{"formula": "Pt3YAs", "sg": "No. 107", "xc": "MACE-MPA-0 (machine-learned potential)", "average volume per atom [Å³/atom]": 19}
{"formula": "ZrFeNiSi2", "sg": "I-4m2", "xc": "DFT (PBEsol)", "average volume per atom [Å³/atom]": 13}
{"formula": "MgPb4Se5", "sg": "C2/m", "xc": "HSE06 hybrid DFT", "average volume per atom [Å³/atom]": 28}
{"formula": "Zr2TiSi2", "sg": "P4/mbm", "xc": "DFT (PBEsol)", "average volume per atom [Å³/atom]": 17}
{"formula": "SnPdZr", "sg": "No. 194", "xc": "SevenNet-0 (machine-learned potential)", "average volume per atom [Å³/atom]": 19, "experiment": "SnPdZr (F-43m): volume 21.05 Å³/atom (diffraction)"}
{"formula": "Mn4Sc4Si3Ge", "sg": "No. 6", "xc": "MACE-MPA-0 (machine-learned potential)", "average volume per atom [Å³/atom]": 16}
{"formula": "YPdAl", "sg": "Pnma", "xc": "r2SCAN+D3(BJ)-ATM", "average volume per atom [Å³/atom]": 20}
{"formula": "GaInN2", "sg": "No. 26", "xc": "r2SCAN meta-GGA", "average volume per atom [Å³/atom]": 13}
{"formula": "HgZn3Cd6Se2Te8", "sg": "No. 6", "xc": "Stillinger-Weber (force field)", "average volume per atom [Å³/atom]": 31}
{"formula": "SrPF", "sg": "No. 63", "xc": "HSE06 hybrid DFT", "average volume per atom [Å³/atom]": 19}
{"formula": "LiSbO2", "sg": "No. 129", "xc": "HSE06 hybrid DFT", "average volume per atom [Å³/atom]": 14}
{"formula": "Ga2Ru4Sc3Hf3", "sg": "No. 139", "xc": "r2SCAN+SOC", "average volume per atom [Å³/atom]": 17}